Calculated properties

## Ag2ZnSiSe3S [P1]
DFT (LDA) results
E_f: -0.40 eV atom⁻¹

## B1 BaO, +0.5% (110) biaxial strain
DFT-HSE06 results
theoretical E_gap: 3.34 eV
observed: unstrained BaO (rocksalt, Fm-3m): band gap 4.0 eV

## Zn6SeTe5 [Pmm2]
r2SCAN+rVV10 results
harmonic mean of the directional hole effective masses: 0.255 mₑ

## hexagonal Ga1 In1 O7 Zn4 [P63/mmc], +3% [1-100] uniaxial strain, lateral dimensions fixed
RS-DDH results
theoretical minimum direct band gap: 3.255 eV

## trigonal Ca1 Te6 Zn5 [P-31m]
DFT-PBEsol results
remark: doubtful: the cell and its end members may not have kept one structure
alloy formation enthalpy from the P63/mmc parent compounds CaTe and ZnTe: 44.78 meV atom⁻¹

## K2RuZnC6N6 [Fm-3m]
revPBE0 results
theoretical minimum direct band gap: 6.297 eV

## hexagonal C2 Ge1 P1 Ta4 [P-6m2]
PET-OMAD-S (machine-learned potential) results
lowest q = 0 optical phonon frequency ν_opt (minus sign if imaginary): 82.79 cm⁻¹

## trigonal Cd1 S1 Se3 Zn3 [P3m1], at the lattice parameters of MgZn3SSe3
SCAN+rVV10 results
theoretical E_gap: 1.38 eV

## orthorhombic Cr1 K1 O2 [Cmcm]
MACE-MPA-0 (machine-learned potential) results
volume per atom: 12.8 Å³/atom
observed: Cr1 K1 O2 (R-3m): volume 11.97 Å³/atom (diffraction)

## orthorhombic Ga1 Rh1 Ti1 W1 [Imm2]
DFT-r2SCAN results
DOS within ~0.4 eV of E_F: 1.190 states/eV per atom
maximum zone-centre phonon frequency ω_max of the modelled cell: 233.4 cm⁻¹

## trigonal C1 Cu1 S2 Ta2 [P3m1]
TM results
E_f: -0.77 eV atom⁻¹

## tetragonal Al1 C2 Hf2 In1 Sc4 [I4/mmm]
DFT-PBEsol results
DOS within ~0.4 eV of E_F: 0.396 states/eV per atom
G_H: 96.53 GPa
Hill-averaged Young's modulus: 229.3 GPa
maximum zone-centre phonon frequency ω_max of the modelled cell: 580.6 cm⁻¹
alloy formation enthalpy from the P4/mmm parent compounds Sc2HfInC and Sc2HfAlC: 0.948 meV atom⁻¹
polycrystalline Poisson's ratio ν (Hill average): 0.188

## tetragonal La1 Ru2 Sc1 Sn2 [P4mm]
r2SCAN+SOC results
E_f: -0.58 eV atom⁻¹

## orthorhombic Al4 As4 In1 Sb1 [Imm2]
r2SCAN+SOC results
E_f: -0.49 eV atom⁻¹

## cubic Mo1 Ti1 [Pm-3m]
TM results
DOS within ~0.2 eV of E_F: 1.784 states/eV per atom
average v_F: 4.072 10⁵ m/s

## trigonal Hf1 S2 Se2 Sn1 [P-3m1]
PET-MAD-S 1.6+D3(BJ) (machine-learned potential) results
lowest q = 0 optical phonon frequency ν_opt (minus sign if imaginary): 28.20 cm⁻¹